Simulation summary

WMo₂ReS₈ (space group Pm, #6), 2D slab, 2 layers thick; DFT-LDA; density of states within about 0.2 eV of the Fermi level 0.424 states/eV per atom
InGa5As6 (space group P31m), neutral Ga vacancy (site 2 of 2), 36-atom cell, from the pure elements; GGA-PBEsol; formation energy 2.92 eV
Ta₂WMoS₈ (space group Pmm2, #25), neutral S vacancy defect (VS) (next to 2 Mo and 1 Ta), supercell of 24 atoms; GGA-PBE (remark: doubtful); density of states within about 0.4 eV of the Fermi level 0.436 states/eV per atom
CoP (space group Pnma), (100) surface, 12.5 Å film; GGA-PBEsol; surface energy 2.31 J/m²
aluminium antimonide (AlSb); r²SCAN; calculated smallest direct gap 2.004 eV; vs experiment: smallest direct gap 2.38 eV (sphalerite)
Cs₄BiNbBr₁₂ (space group R-3m, #166); MACE-MPA-0 (machine-learned potential); formation energy -1.48 eV per atom
TiSiCSn (space group P3m1, #156); SevenNet-l3i5 (machine-learned potential); highest zone-centre vibration of the computed cell 870.0 cm⁻¹
Al7Te10 (space group R32); GGA-PBEsol; lattice constant a 14.39 Å; lattice constant c 17.87 Å; vs experiment: a = 14.395, c = 17.932 Å (crystal structure determination)
RbK₂AgCr₂O₈ (space group P-3m1, #164); vdW-DF-cx (remark: doubtful); electron effective mass 2.84 electron masses
Y2TaNbO8 (space group C2); HSE06@PBE; calculated band gap 5.64 eV
Li3Bi (space group Immm); GGA-PBEsol; volume 18.3 Å³ per atom
SrCa₂F₆ (space group I4/mmm, #139), (100)-oriented surface, thickness t = 7.8 Å; PBE+D3(BJ); electron affinity 0.90 eV
Ti4Ge2Ni5Si (space group C2); MACE-MPA-0 (machine-learned potential); formation energy -0.41 eV per atom
NbVP₂ (space group Imm2, #44), (010)-oriented surface, thickness t = 9.9 Å; GGA-PBE; density of states within about 0.2 eV of the Fermi level 0.702 states/eV per atom
InGa2SbAs2 (space group P3m1); GGA-PBE; volume 27.8 Å³ per atom
Na₂TaNbO₆ (space group P4/m, #83); optB88-vdW (remark: doubtful: it includes the strain energy of another functional's geometry); energy of mixing from NaTaO3 and NaNbO3 in the P4/mbm structure 0.169 meV/atom